DFT results

With HSE06 hybrid DFT, we obtain for YAl₃C₃ [R3m] a calculated electronic band gap of 0.8 eV.

Calculations on LiSc₁₂(NH)(NH₂)₅F₃₀ [P1] with HSE06 hybrid DFT yield a calculated electronic band gap of 5.1 eV.

With GW (G₀W₀@r²SCAN), we obtain for SmTiO2N [Pmn21] (remark: 4f levels left out) a calculated electronic band gap of 2.9 eV.

Calculations on Cs₂AgScF₆ [Fm3̄m] with HSE06 hybrid DFT yield a calculated electronic band gap of 5.7 eV.

With HSE06 hybrid DFT, we obtain for TaCoGe [F4̄3m] a calculated electronic band gap of 1.8 eV.

With HSE06 hybrid DFT, we obtain for NbNi4Cu4InGa6 [P-43m] a calculated electronic band gap of 0.0 eV.

Calculations on ScNiPt₂ [P4/mmm] with r2SCAN meta-GGA yield a calculated electronic band gap of 0.0 eV.

Calculations on Ti₂ON [I4₁/amd] with r2SCAN meta-GGA yield a calculated electronic band gap of 0.0 eV.

Calculations on KLa₂InO₅ [I4/mcm] with r2SCAN meta-GGA yield a calculated electronic band gap of 2.9 eV.

Calculations on YSc₁₅SnSi₁₅O₅₆ [P1] with HSE06 hybrid DFT yield a calculated electronic band gap of 5.7 eV.

Calculations on LiN4 [I41/amd] with r²SCAN+rVV10 yield a calculated electronic band gap of 0.0 eV.

With DD-RSH-CAM with spin-orbit coupling, we obtain for SrZnO2 [Pnma] a calculated electronic band gap of 5.3 eV. Experimentally, SrZnO2 (Pnma) has a band gap of 3.95 eV (nanostructure, optical absorption edge).

Calculations on Be3NbN3 [P-6m2] with HSE06 hybrid DFT yield a calculated electronic band gap of 2.0 eV.

With HSE06 hybrid DFT, we obtain for TlTaWMoSe₆ [P6̄] a calculated electronic band gap of 1.3 eV.

Calculations on CuAlGeSiP4 [Pc] with r2SCAN meta-GGA yield a calculated electronic band gap of 0.8 eV.

With HSE06 hybrid DFT, we obtain for 24R-silicon carbide a calculated electronic band gap of 2.6 eV. In the lab, it shows a band gap of 2.73 eV (24-layer polytype, the lowest indirect exciton gap, at an unstated temperature).

Calculations on Lu₂Cu₃AlS₆ [P31m] with HSE06 with spin-orbit coupling yield a calculated electronic band gap of 2.2 eV.

Calculations on TlZnScSe3 [P63mc] with HSE06 hybrid DFT yield a calculated electronic band gap of 1.6 eV.

With r²SCANh, we obtain for Cd₃Zn₇Al₄Se₁₅ [P1] a calculated electronic band gap of 2.9 eV.

With r2SCAN meta-GGA, we obtain for Hf3N4 [Cmcm] a calculated electronic band gap of 0.3 eV. Experiment gives Hf3N4 (I-43d) a band gap of 2.05 eV (soft X-ray absorption and emission spectroscopy).

Calculations on MgGaAlON₂ [Cmc2₁] with r2SCAN meta-GGA yield a calculated electronic band gap of 2.3 eV.

With r²SCAN0, we obtain for Sr₁₆ThHf₁₅O₄₈ [P1̄] a calculated electronic band gap of 6.8 eV.

With HSE06 hybrid DFT, we obtain for RbSm₂CuS₄ [Cmcm] (remark: 4f levels left out) a calculated electronic band gap of 1.9 eV.

With HSE06 hybrid DFT, we obtain for AcRhO₃ [Pnma] a calculated electronic band gap of 1.9 eV.

Calculations on NaLiMg₄Ga₂Te₈ [P4̄2m] with HSE06 hybrid DFT yield a calculated electronic band gap of 2.7 eV.

With HSE06 hybrid DFT, we obtain for K₂CuSb [Cmcm] a calculated electronic band gap of 1.8 eV.

With r2SCAN meta-GGA, we obtain for CdAsP [I212121] a calculated electronic band gap of 0.8 eV.

With HSE06 hybrid DFT, we obtain for magnesium sulfide [P4/m] a calculated electronic band gap of 2.5 eV.

Calculations on V₅S₉ [Cm] with r2SCAN meta-GGA yield a calculated electronic band gap of 0.0 eV.

Calculations on Bi2HfS5 [Pnma] with r²SCAN+rVV10 yield a calculated electronic band gap of 1.4 eV.

With r2SCAN meta-GGA, we obtain for La₃SiN [Pm3̄m] a calculated electronic band gap of 0.0 eV.

Calculations on bismuth niobate [C2/c] with G0W0 with spin-orbit coupling yield a calculated electronic band gap of 3.7 eV. As measured, BiNbO4 (phase not stated) has a band gap of 2.6 eV.